Calculated properties

HfLiNO (space group Pmmn, orthorhombic) by HSE06 → computed minimum direct energy gap 3.086 eV
ilmenite cadmium metastannate by HSE06 → computed minimum direct energy gap 2.911 eV; vs lab value: band gap 3.07 eV (ilmenite)
MgO2Zn (space group R3m, rhombohedral), +2.4% isotropic strain within the (10-10) plane by evGW0@r2SCAN → computed minimum direct energy gap 3.831 eV; vs lab value: MgO2Zn (alloy, P63mc): band gap 4.5 eV (film)
As2Be2Ca (space group P-3m1, trigonal) by LDA → computed minimum direct energy gap 1.279 eV
Al2In3P5 (space group I-4m2, tetragonal) by HSE06 → computed minimum direct energy gap 2.050 eV; vs lab value: Al2In3P5 (alloy, P63mc): band gap 2.23 eV (nanostructure, 300 K, photoluminescence)
cristobalite-type NOP (space group I212121, orthorhombic) by HSE06 → computed minimum direct energy gap 7.223 eV
BiBr4HgSnTl (space group Cm, monoclinic) by HSEsol → computed minimum direct energy gap 1.345 eV
ZrSnO4 (space group I41md) by HSE06 → computed minimum direct energy gap 4.122 eV
Cl4Cs2RbTl (space group I4/mmm, tetragonal), -1% uniaxial deformation along [001] by r2SCAN+D3(BJ)-ATM → computed minimum direct energy gap 4.385 eV
InAlP2 (space group P-4m2), +1% biaxial strain in the (110) plane by mBJ → computed minimum direct energy gap 2.455 eV; vs lab value: Al0.5In0.5P (alloy, F-43m): smallest direct gap 2.69 eV (film, 5 K)
MgSiO3 (space group R32) by SCAN → computed minimum direct energy gap 6.322 eV; vs lab value: MgSiO3 (enstatite, Pbca): band gap 8.8 eV (300 K, normal-incidence specular reflectance)
2H-CuO2Y by GW (G0W0 from r2SCAN) → computed minimum direct energy gap 3.737 eV